Computed values

[HSE] MgWS4 (P2/c), (100)-plane biaxial strain: -4.5%: calculated energy band gap = 0.63 eV
[r2SCAN+rVV10] Hf3S (R-3c): average DOS within approximately ±0.2 eV of the Fermi level = 0.618 states/eV per atom
[r2SCAN+D3(BJ)] Hg2AsI2 (P-1), at 2 GPa (remark: without LO-TO splitting): highest optical phonon frequency at Γ = 253 cm^-1
[DD-RSH-CAM] bixbyite Ga2O3: calculated energy band gap = 5.81 eV [experiment: Ga2O3 (beta, monoclinic, C2/m): band gap = 4.71 eV (single crystal, optical transmission)]
[evGW0@PBEsol] MgCd4Se3S2 (C2): calculated energy band gap = 1.98 eV
[HSE] MoNi2Cu (P4/mmm), on the lattice of MoPt2Cu: calculated energy band gap = 0.00 eV
[rVV10] NbBS (R-3m), in the NbBSe lattice (remark: without LO-TO splitting): highest optical phonon frequency at Γ = 619 cm^-1
[r²SCAN] HfCuAg3Zn (R3m): calculated energy band gap = 0.00 eV
[HSE] ordered V2Ir3Al0.5In0.5 (I4/mmm): calculated energy band gap = 0.00 eV
[r²SCAN] Ge2Si5C (Cmm2): average DOS within approximately ±0.2 eV of the Fermi level = 0.048 states/eV per atom
[r²SCAN] CaPtSiGe2 (I4mm), (110)-plane biaxial strain: -1.2%: mean atomic volume = 18.8 Å³ per atom
[CHGNet 0.3.0 (machine-learned potential)] A15 V3Pt (Pm-3n), ε = +1.5% along [110], all other strain components zero: strain energy E_s = 2.213 meV/atom, uniaxial stress σ (positive in tension) = 3.595 GPa
[WC] YGe3 (Cmcm), -1% uniaxial strain along [010]: average DOS within approximately ±0.2 eV of the Fermi level = 0.317 states/eV per atom
[r²SCAN] ordered KLaS0.5Se1.5 (P3m1): ρ_calc = 4.087 g/cc, ⟨d_NN⟩ = 3.081 angstrom, unit-cell parameter a = 4.386 angstrom, c lattice constant = 15.24 angstrom, ⟨d_NN⟩ (K site, 6-fold coordination) = 3.353 angstrom
[OFR2] Ni2AuZn3 (P4/mmm), in the Ni2AuCu3 lattice (remark: doubtful): average DOS within approximately ±0.2 eV of the Fermi level = 0.419 states/eV per atom
[GGA-PBEsol] Al3PAsSb (Imm2): heat of formation = -0.34 eV/atom
[AK13] Rb2AuAs (Cmcm): average electron effective mass = 0.52 mₑ
[r2SCAN+SOC] ordered In1.5Al0.5P (Ibam), in the Na3AlP2 lattice: average DOS within approximately ±0.4 eV of the Fermi level = 0.347 states/eV per atom
[mTASK] Sc2TlO4F (C2/m): average electron effective mass = 0.39 mₑ
[GGA-PBEsol] ordered Ta0.5Nb0.5V5 (C2/m): bulk modulus B = 193 GPa
[PET-OMAD-S (machine-learned potential)] SnHg2ZnS4 (I-42m) (remark: doubtful: the cell is unstable against strain in DFT): elastic modulus C11 = 69.26 GPa, elastic modulus C12 = 60.13 GPa, elastic modulus C13 = 47.76 GPa, elastic modulus C33 = 51.46 GPa, elastic modulus C44 = -4.68 GPa
[r²SCAN] ScKF4 (P4/mmm): lowest q = 0 optical phonon frequency ν_opt (minus sign if imaginary) = 136.1 cm^-1, average high-frequency dielectric constant = 2.354, polarization-averaged long-wavelength refractive index = 1.534, Δn (n_e − n_o) = -0.051
[GGA-PBEsol] MgLaSn (I4/mmm): out-of-plane (c-axis) ρλ product = 32.79 10⁻¹⁶ Ω m², isotropic Poisson ratio (VRH) = 0.244, longitudinal wave velocity of the polycrystalline aggregate = 4.226 km/s, transverse elastic wave velocity in the polycrystal = 2.460 km/s, Debye temperature (elastic) = 267.9 K
[vdW-DF2] Mg5Sc3 (I4/mmm): mean atomic volume = 23.0 Å³ per atom
[PET-OMAD-S (machine-learned potential)] ordered Ba0.5Sr0.5CdZn (P-3m1): mean atomic volume = 27.5 Å³ per atom
[GGA-PBEsol] AgAlS2 (R-3m), (0001)-plane biaxial strain: +1%: strain energy E_s = 1.434 meV/atom, half-trace of the in-plane stress tensor (compression negative) = 1.291 GPa
[PET-MAD-S 1.6 (machine-learned potential)] BaMgAg2Te2F2 (P4mm): lowest q = 0 optical phonon frequency ν_opt (minus sign if imaginary) = -168.8 cm^-1
[GGA-PBEsol] Sr2Co2GaGe (P4mm), in the Sr2Ir2GaGe lattice: lowest q = 0 optical phonon frequency ν_opt (minus sign if imaginary) = 80.41 cm^-1
[r2SCAN+D3(BJ)] ordered Cs0.5Rb0.25K0.25F (P2/m): calculated energy band gap = 6.36 eV
[HSE] CrNb2CN2 (Immm), -1.5% biaxial strain in the (010) plane: calculated energy band gap = 0.00 eV
[r²SCAN] Nb2MoO8 (P1): harmonic average of the effective mass of holes over crystal directions = 2.026 mₑ
[GGA-PBEsol] YNi2P2 (P-3m1), in the ScNi2P2 lattice: out-of-plane (c-axis) ρλ product = 9.997 10⁻¹⁶ Ω m²